{"formula": "Mn1 Te1", "sg": "P6₃/mmc", "experimental value": "a = 4.116, c = 6.661 Å (polycrystal, 4 K, neutron powder diffraction); Mn1 Te1 (hexagonal, P63/mmc): density 6.2 g/cm³", "xc": "GGA-PBEsol", "remark": "not the ground state", "cell parameter a [Å]": 4.118, "unit-cell parameter c [Å]": 5.679, "crystallographic density Dx [g/cc]": 7.271, "mean distance to the closest neighbouring atom [Å]": 2.769, "smallest interatomic separation [Å]": 2.769}
{"formula": "Al1 La1 O3", "sg": "Cmcm", "case": "zinc atom occupying an aluminum lattice site (Zn_Al) (site 2 of 2), 1 out of 6", "xc": "r²SCAN", "net spin magnetic moment per cell [μB]": 0.999, "highest spin moment of any atom [μB]": 0.202}
{"formula": "hcp Ag", "sg": "P63/mmc", "experimental value": "Ag (phase not stated): band gap 0 eV (a metal, no gap)", "xc": "GGA-PBEsol", "calculated energy band gap [eV]": 0.0}
{"formula": "ordered W₀.₅Mo₀.₅S₂", "sg": "Pmma", "case": "2D slab, 2L", "xc": "HSE06@PBE", "ionization potential (IP) [eV]": 5.6}
{"formula": "Al1 Ga2 N8 Nb3", "sg": "Pm", "xc": "LDA", "electron band mass [m₀]": 0.89}
{"formula": "Nb1 S6 W2", "sg": "Cm", "case": "2D slab, 1 layer thick", "xc": "PBE+D3(BJ)", "heat of formation [eV atom⁻¹]": -0.9}
{"formula": "Ag3 Au1 Cu2 In2", "sg": "Pmm2", "xc": "optB88-vdW", "electronic DOS in a window of about ±0.4 eV centered on the Fermi energy [states/eV per atom]": 0.297, "E_mix (ref. Ag₃Cu₃In₂ and Ag₃Au₃In₂, both Pmm2) [meV per atom]": -3.578}
{"formula": "marcasite-type RuTe₂", "case": "(010) slab, slab thickness = 16.0 Å", "xc": "r²SCAN", "E_vac − E_CBM [eV]": 4.6}
{"formula": "ordered AlP₀.₄As₀.₄Sb₀.₂", "sg": "Imm2", "xc": "r²SCAN", "cell parameter a [Å]": 4.028, "unit-cell edge length b [Å]": 4.029, "unit-cell parameter c [Å]": 28.43, "crystallographic density Dx [g/cc]": 3.372, "mean distance to the closest neighbouring atom [Å]": 2.447, "smallest interatomic separation [Å]": 2.403}
{"formula": "B2 IrAl", "case": "tin atom occupying an aluminum lattice site (Sn_Al), 1 out of 16", "xc": "GGA-PBEsol", "cell parameter a [Å]": 3.010, "average distance from the impurity site to the 8 nearest atoms [Å]": 2.655, "volume change per atom [%]": 1.952}
{"formula": "ordered WGe₀.₅Si₁.₅", "sg": "P2/m", "case": "antimony atom occupying a germanium lattice site (Sb_Ge), 1 out of 4", "xc": "GGA-PBEsol", "substitution energy [eV]": 1.8}
{"formula": "Bi2 In1 S2 Sb1 Te4", "sg": "Pm", "xc": "SevenNet-l3i5+D3(BJ) (machine-learned potential)", "polycrystalline shear modulus in the Voigt-Reuss-Hill approximation [GPa]": 16.36, "E_VRH [GPa]": 42.45, "maximum zone-centre vibrational frequency of the computational cell [1/cm]": 183.5, "E_mix (ref. BiSbSTe₂ and BiInSTe₂, both R3m) [meV per atom]": -14.43, "Poisson's ratio νH in the Hill approximation": 0.298}
{"formula": "Ga2 Si1 Te1", "sg": "P3m1", "case": "(112̄0) slab, slab thickness = 8.3 Å", "xc": "PET-MAD-S 1.6 (machine-learned potential)", "surface formation energy [J/m^2]": 0.6}
{"formula": "epsilon-TiH₂", "sg": "I4/mmm", "case": "(101) slab, slab thickness = 10.1 Å", "xc": "LDA", "workfunction [eV]": 4.5}
{"formula": "ordered Ga₀.₅Al₀.₅As", "sg": "Pmn2₁", "case": "(100) slab, slab thickness = 4.0 Å", "xc": "HSE06@PBE", "calculated smallest valence-to-conduction band gap at the same k-point [eV]": 2.508}
{"formula": "Au2 Sc1", "case": "(001)-cut slab, ~13 Å thick, outermost Au replaced by Cu", "xc": "PBEsol+SOC", "remark": "doubtful", "electronic DOS in a window of about ±0.2 eV centered on the Fermi energy [states/eV per atom]": 0.640}
{"formula": "Mn1 O6 P2", "sg": "P3̄1m", "xc": "LDA+U", "highest spin moment of any atom [μB]": 4.628}
{"formula": "Cu1 Ni1 Te2", "sg": "P3̄m1", "case": "(101̄0) slab, slab thickness = 14.3 Å", "xc": "GGA-PBE", "workfunction [eV]": 4.8}
{"formula": "C1 Na2 O3", "sg": "C2/m", "xc": "r2SCAN+D3(BJ)", "remark": "doubtful", "mh* (harmonic average over directions) [m₀]": 3.046}
{"formula": "B2 AuZn", "case": "indium atom occupying a gold lattice site (In_Au), 25% In doping", "xc": "GGA-PBEsol", "electronic DOS in a window of about ±0.4 eV centered on the Fermi energy [states/eV per atom]": 0.263}
{"formula": "Au1 Co3", "sg": "Pm3̄m", "case": "(111) slab, slab thickness = 8.4 Å", "xc": "LDA", "magnetic moment per atom [μB per atom]": 1.3}
{"formula": "fcc Ru", "case": "(111) slab, slab thickness = 15.2 Å", "xc": "r2SCAN+rVV10", "electronic DOS in a window of about ±0.2 eV centered on the Fermi energy [states/eV per atom]": 1.181}
{"formula": "Ga2Se2Te", "sg": "R-3m", "case": "sheet, 1 layer", "xc": "rev-vdW-DF2", "workfunction [eV]": 5.4}
{"formula": "Ca3NSb", "sg": "Pm-3m", "experimental value": "volume 22.87 Å³/atom (diffraction)", "xc": "r²SCAN", "volume per atom [Å^3/atom]": 23}
{"formula": "CoAl", "sg": "Pmmn", "case": "(100) surface, 6.7 Å film", "xc": "GGA-PBE", "mean distance to the closest neighbouring atom [Å]": 2.436, "z_max − z_min of the slab's atomic positions [Å]": 5.609, "smallest interatomic separation [Å]": 2.407}
{"formula": "Ge1 Sb2 Se1 Te3", "case": "neutral vacant tellurium site (Va_Te) (next to 3 Ge and 3 Sb) in a sheet, cell size N_atoms = 28", "xc": "GGA-PBE", "thickness excluding van der Waals radii [Å]": 11.17, "mean radial displacement of the defect's first coordination shell (positive outward) [Å]": -0.032, "max. displacement of host atoms [Å]": 0.298}
{"formula": "BiSb3S3Te3", "sg": "Cm", "case": "sheet, 2 layers", "xc": "PBEsol+D3(BJ)", "remark": "doubtful", "ionization potential (IP) [eV]": 5.8}
{"formula": "O4 W1 Zn1", "sg": "C2/c", "case": "2D slab, 2L", "xc": "PBE+D3(BJ)", "mean distance to the closest neighbouring atom [Å]": 1.855, "thickness excluding van der Waals radii [Å]": 10.92, "average spacing between adjacent layers [Å]": 6.457}
{"formula": "ordered KTa₀.₅Nb₀.₅O₃", "sg": "R3m", "xc": "GGA-PBEsol", "remark": "doubtful: it includes the strain energy of another functional's geometry", "E_mix (ref. KNbO₃ and KTaO₃, both R3m) [meV per atom]": 3.904}
{"formula": "galena (PbS)", "case": "(001) slab, slab thickness = 8.8 Å", "experimental value": "PbS (Fm-3m): electron affinity 4.6 eV (300 K)", "xc": "GGA-PBE", "E_vac − E_CBM [eV]": 3.5}
{"formula": "W3GeSi5", "sg": "Cm", "xc": "GGA-PBEsol", "electronic DOS in a window of about ±0.4 eV centered on the Fermi energy [states/eV per atom]": 0.148}
{"formula": "graphite (C)", "sg": "P6₃/mmc", "case": "neutral hydrogen interstitial defect (Hᵢ), cell size N_atoms = 36", "experimental value": "undoped C (graphite, P63/mmc): band gap 0.0 eV (0 K)", "xc": "HSE03", "calculated largest energy gap near the Fermi level [eV]": 0.448, "calculated energy gap between occupied and unoccupied states [eV]": 0.448, "net spin magnetic moment per cell [μB]": 1, "highest spin moment of any atom [μB]": 0.097}